Computed values

We ran hybrid DFT (HSE06) on InRu4Sc5 in P4/mmm, no. 123 and found that its theoretical bandgap is 0.00 eV.

We ran DFT (r2SCAN) on CrPtPd6 in P4/mmm and found that its theoretical bandgap is 0.00 eV.

When CuZnTi in P6/mmm, no. 191 is calculated with TM, the theoretical bandgap is 0.00 eV.

We ran DFT (r2SCAN) on A15 PtCr3 (under biaxial strain of +1.5% in the (111) plane) and found that its theoretical bandgap is 0.00 eV.

We ran DFT-PBEsol on ordered Ga0.625Al0.375Sb in R3m, no. 160 and found that its theoretical bandgap is 0.29 eV.

When Cu3VO4 in P-3m1 (on the lattice of Cu3PO4) is calculated with r2SCAN+D3(BJ), the theoretical bandgap is 1.09 eV. In experiments on Cu3VO4 (I-42m), the optical gap is 1.17 eV (roughly, at an unstated temperature, by diffuse reflectance, on a powder).

When cotunnite (PbCl2) in Pnma, no. 62 (+1.5% [010]/[100] shear strain) is calculated with GW (G0W0@HSE06), the theoretical bandgap is 5.67 eV. When unstrained PbCl2 (orthorhombic, Pnma) is measured, the band gap is 4.88 eV (298 K).

When Pb3SnRb4Br12 in I4/m, no. 87 is calculated with TM, the theoretical bandgap is 1.72 eV.

We ran AM05 on monoclinic CdSiO3 and found that its theoretical bandgap is 2.76 eV. Experimentally, it has a band gap of 5.1 eV (powder, 10 K, synchrotron UV-VUV luminescence excitation edge).

We ran MN12-SX on MoTaC2 in P-6m2, no. 187 (+6.75% [0001]/[11-20] shear strain) and found that its theoretical bandgap is 0.00 eV.

When PtFeMnTi in Pmmm, no. 47 is calculated with DFT-PBEsol, the theoretical bandgap is 0.00 eV.

When Sn2CdS3 in Cmcm, no. 63 is calculated with hybrid DFT (HSE06), the theoretical bandgap is 0.00 eV.

We ran MS2 on Na2ScSbSe2S2 in P2/m and found that its theoretical bandgap is 1.39 eV.

We ran hybrid DFT (HSE06) on Al2Mn in P4/mmm, no. 123 (ferromagnetic alignment) and found that its theoretical bandgap is 0.00 eV.

When Ag2SiS3 in P2_1/c, no. 14 (+1% [010] uniaxial strain) is calculated with GW (G0W0@r2SCAN), the theoretical bandgap is 2.49 eV.

We ran v2-sregTM on FeRuBa2O6 in Fm-3m, no. 225 (+1.5% [111] uniaxial strain) and found that its theoretical bandgap is 0.00 eV.